DFT results

Crystal	Space group	Theory	Volume [Å³/atom]	expt.
Li3Cr2PuSe6	C2/m	r²SCAN	20.3	-
ZnFe2(SO4)4·14H2O	P-1	r2SCAN+U+rVV10	9.0	-
FrGdSe2	R-3m	r2SCAN+rVV10	33.4	-
Sc5Mg4Ti	P4/mmm	r²SCAN	22.9	-
SrMg2ZnGa	I4mm	r²SCAN	24.1	-
BaW2P2	I4/mmm	r²SCAN	20.9	-
Na6VF12	P-1	r²SCAN	13.4	-
Sc2NTe	R-3m	r²SCAN	17.3	-
La4Pt3Au5	Pm	r²SCAN	22.9	-
Ni3Pt2Al4	C2/m	r²SCAN	12.8	-
Fe2HfSb	P63/mmc	r²SCAN	16.3	-
BaPdAl9	P63/mmc	r²SCAN	19.2	-
WMo4Al	C2/m	r²SCAN	15.5	-
Co4ZnGe6	I-42m	r²SCAN	14.4	-
ordered SrMg0.5Zn3.5	P-4m2	r²SCAN	20.9	-
Hf3Ni2IrGa3	P-62m	r²SCAN	15.8	-
Zr4PN2	Cmcm	r²SCAN	15.0	-
Y2AgAuSe4	P-6m2	r2SCAN+rVV10	29.9	-
CrSO4·3H2O	Cc	r2SCAN+U	9.3	volume = 9.34 Å³/atom (diffraction)
CsRb2BO3	Pmmn	r²SCAN	20.4	-
LaFePoO6	P-31c	r2SCAN+U	14.3	-
Ba2EuWO6	R-3	r²SCAN	15.6	-
ordered NiIn0.5Ga2.5	Immm	r²SCAN	15.7	-
TaPdGa	I4mm	r²SCAN	15.4	-
LaY2Ru2	P4/mbm	r²SCAN	23.0	-
Zr6CrAs2	P-62m	r²SCAN	20.0	-
Pd6PtAg2	C2/m	r²SCAN	15.4	-
LiEu2Fe2N3	C2/c	r²SCAN	14.3	-
KBaInSb2	C2/m	r2SCAN+rVV10	40.0	-
SrPrCuTe3	Cmcm	r2SCAN+rVV10	31.0	-
CsP	P212121	r2SCAN+rVV10	34.0	-
Y5BiSb4	Immm	r2SCAN+rVV10	29.9	-